Computed values

rock-salt CrN by PBEsol (remark: not the ground state) -> elastic modulus C12 85.32 GPa, elastic modulus C44 64.96 GPa, highest spin moment of any atom 1.834 μ_B, Poisson's ratio (Voigt–Reuss–Hill average) 0.291, polycrystalline longitudinal sound velocity 7.088 km/s, aggregate shear-wave velocity VS 3.847 km/s [measured: ordered moment 2.4 μB (for Cr, in the orthorhombic phase below the Néel point, by neutron diffraction); CrN (Fm-3m): Poisson's ratio 0.22 (film)]
Co (No. 225) by optB88-vdW -> elastic modulus C12 177.5 GPa, elastic modulus C44 142.7 GPa, highest spin moment of any atom 1.637 μ_B [measured: C12 160 GPa (298 K), C44 92 GPa (298 K); Co (cubic close-packed (fcc), nanocrystalline, Fm-3m): ordered moment 1.8 μB (film, 21.6 nm, for Co, 300 K, SQUID magnetometry)]
Mn6ZnGeC2 (P4/mmm) by LDA -> elastic modulus C12 115.4 GPa, elastic modulus C13 117.1 GPa, elastic modulus C33 500.6 GPa, elastic modulus C44 90.96 GPa
Ru2CoSn (No. 225) by rev-vdW-DF2 -> elastic modulus C12 169.4 GPa, elastic modulus C44 91.35 GPa, highest spin moment of any atom 1.668 μ_B, Poisson's ratio (Voigt–Reuss–Hill average) 0.345, polycrystalline longitudinal sound velocity 5.176 km/s, aggregate shear-wave velocity VS 2.516 km/s